Calculated properties

When BPON2 in Cc, #9 is calculated with r2SCAN, static, by perturbation theory, the largest static d for like polarisations is 2.78 pm/V and the powder-averaged static d is 1.79 pm/V.

We ran HSE06, on the structure from r2SCAN, of the electrons alone, at long wavelengths on Sr3Ti2Si(BO3)6 in P-1, #2 and found that its birefringence in HSE06 is 0.156 and its refractive index in HSE06 is 1.807.

We ran HSE06 on Bi2ZnO6 in P42/mnm and found that its volume is 12.7 Å³ per atom.

When TlTe in R3m is calculated with Boltzmann transport at a constant relaxation time (r2SCAN's bands fitted to HSE06's, with spin-orbit coupling), the Seebeck coefficient without doping at 300 K is -9 μV/K, the conductivity mass with 10²⁰ electrons per cm³ at 300 K is 0.26 mₑ, the Seebeck coefficient with 10²⁰ electrons per cm³ at 300 K from the bands alone is -77 μV/K, the conductivity mass with 10²⁰ holes per cm³ at 300 K is 0.25 mₑ, the Seebeck coefficient with 10²⁰ holes per cm³ at 300 K from the bands alone is 51 μV/K and the complexity factor with 10²⁰ electrons per cm³ at 300 K is 4.0.

Experiment gives In2Si2O7 (C2/m) a density of 5112 kg/m³. We ran r2SCANh on indium disilicate in P21/c, #14 and found that its calculated least direct gap is 4.34 eV, its density is 5.10 g/cm³ and its energy above competing phases is 57 meV/atom.

When K2Co4AsTe3 in Amm2, #38 is calculated with r²SCAN, the density is 5.32 g/cm³, the energy above competing phases is 139 meV/atom, the cohesive energy is 3.37 eV/atom and the states at Fermi level is 0.17 per eV per atom.

When rock-salt magnesia (temperature: 400, grain: 20) is calculated with r²SCAN, the lattice thermal conductivity along c at 400 K by the Boltzmann equation in r2SCAN is 41.32 W/(m K).

We ran r²SCAN on the Y3Ni3InSb2(130) surface in Imm2, #44 (no spin) and found that its surface energy is 1.15 J/m².

We ran r2SCAN+rVV10 on PbLuMn2Te8 in P3m1, #156 and found that its ratio of the second-greatest to the greatest of the three principal plasma energies is 1, its share of sunlight that a flat surface absorbs is 53 %, its transmittance of daylight through a film 10 nm thick is 21 %, its plasmonic quality −ε1/ε2 at 633 nm is 0.00, its reflectance at 633 nm is 49 % and its contrast of the reflectance between polarisations at 633 nm is 2 points.

Measurements on BaMoO3 (Pm-3m) find a linear thermal expansion coefficient of 9.47 10⁻⁶/K (298 to 873 K). We ran r2SCAN+U on BaMoO3 in P4/mmm, #123 and found that its mean linear thermal expansion at 300 K in the full quasi-harmonic approximation by r2SCAN+U is 7.8 10⁻⁶/K and its share of the positive part of the expansion at 300 K that modes with a negative Grüneisen parameter cancel, by r2SCAN+U is 0.00 %.

When CePd3Se4 in Pm-3n, #223 is calculated with r²SCAN, the energy of formation is -0.97 eV per atom.

When Ta3SiO6 in R-3m is calculated with r²SCAN, the net moment is 0.00 μB per atom.

We ran HSE06 on LiAg2SbO4 in P2/m and found that its volume is 13.0 Å³ per atom.

When Cu3GeO4 in C2/m, #12 is calculated with r2SCAN+U, the bulk modulus is 133 GPa.

We ran Boltzmann equation in r2SCAN on spinel magnesium cobaltite (temperature: 300, grain: 1000) and found that its mean lattice thermal conductivity at 300 K by the Boltzmann equation in r2SCAN is 64.30 W/(m K), its lattice thermal conductivity in its worst direction at 300 K by the Boltzmann equation in r2SCAN is 64.30 W/(m K), its ratio of the best direction's lattice thermal conductivity to the worst's at 300 K by the Boltzmann equation in r2SCAN is 1.00, its mean width of the phonons, as a share of their frequency, at 300 K by the Boltzmann equation in r2SCAN is 0.39 %, its share of the lattice thermal conductivity that is tunnelling between modes at 300 K by the Boltzmann equation in r2SCAN is 1.68 % and its mean lattice thermal conductivity in grains of 1000 nm at 300 K by the Boltzmann equation in r2SCAN is 47.75 W/(m K).

When Ca3Mg2O2N2 in R-3m, #166 is calculated with QSGW with the vertex, the band gap by QSGW with the vertex is 4.88 eV and the least direct gap by QSGW with the vertex is 4.88 eV.

We ran PBEsol on the LiRhCuSb(103) surface in P4/nmm, #129 and found that its surface energy is 0.94 J/m².

We ran r2SCAN+rVV10 on Sc2Ni2SnTe in P-4m2 and found that its shear modulus is 72 GPa and its Young's modulus is 177 GPa.

We ran r²SCAN on the TiMo2(10-10) surface in P-3m1, #164 and found that its surface energy is 2.87 J/m².

We ran r²SCAN on TiVOs6B16 in R3m, #160 and found that its density is 10.93 g/cm³, its energy above competing phases is 68 meV/atom, its cohesive energy is 6.86 eV/atom and its states at Fermi level is 0.27 per eV per atom.

Experimentally, Lu2O3 (bixbyite) has a thermal conductivity of 12.2 W/(m K) (undoped). Experimentally, Lu2O3 (bixbyite, Ia-3) has a thermal conductivity of 12.5 W/(m K) (298 K). When monoclinic Lu2O3 in C2/m is calculated with r²SCAN, the lattice thermal conductivity along a at 300 K by the Boltzmann equation in r2SCAN is 4.55 W/(m K), the lattice thermal conductivity along b at 300 K by the Boltzmann equation in r2SCAN is 6.06 W/(m K), the lattice thermal conductivity along c at 300 K by the Boltzmann equation in r2SCAN is 4.38 W/(m K), the free path beyond which half of the heat is carried at 300 K by the Boltzmann equation in r2SCAN is 37.2 nm, the mean lattice thermal conductivity with one isotope of each element at 300 K by the Boltzmann equation in r2SCAN is 5.00 W/(m K) and the share of the heat-carrying phonons' scattering that is by four-phonon collisions at 300 K by the Boltzmann equation in r2SCAN is 10.9 %.

We ran r²SCAN on (NH4)4NbW4O15 in P-4, #81 and found that its density is 6.18 g/cm³, its energy above competing phases is 42 meV/atom, its cohesive energy is 4.79 eV/atom and its states at Fermi level is 0.12 per eV per atom.

When Zr8Re in R-3, #148 (spin-orbit: if heavy) is calculated with Eliashberg theory (on r2SCAN's linear response, with PBEsol's spin-orbit correction), the coherence length without defects is 10 nm, the spread of the superconducting gap over the Fermi surface in r2SCAN, with any correction for spin-orbit coupling is 22 % and the product of λ and the phonons' mean square energy in r2SCAN, with any correction for spin-orbit coupling is 220 meV².

When the (10-2) surface of Tl2ZrSe3 in P21/m is calculated with r²SCAN, the surface energy is 0.15 J/m².

When the Na6O(PO4)Cl(221) surface in F-43m, #216 is calculated with r2SCAN+rVV10 (remark: perhaps lowered by a distortion), the surface energy is 0.65 J/m².

We ran MPB, on r2SCAN+rVV10 with the gap of HSE06 on HgMo3Se6 in C2/m, #12 and found that its least pitch of two waveguides at 1550 nm is 832 nm.

When MnPtBe in I4mm, #107 is calculated with r²SCAN (remark: the magnetic order is undecided), the net moment is 1.36 μB per atom.

When ScHf2Ta4Nb8 in I4/m is calculated with r²SCAN, the energy of formation is 0.06 eV per atom.

When MgNb6O16 in P1, #1 (no spin) is calculated with r²SCAN, the bulk modulus is 147 GPa.

When ordered Hg0.25Cd0.5Zn0.25Sb in Pc, #7 is calculated with strained cells' levels (r2SCAN, without spin-orbit coupling), the holes' deformation potential is 2.2 eV.

We ran r²SCAN on CaCuP3 in P212121, #19 and found that its shear modulus is 40 GPa and its Young's modulus is 102 GPa.

When half-Heusler ZrPtSn is calculated with PBEsol, the volume is 21.2 Å³ per atom.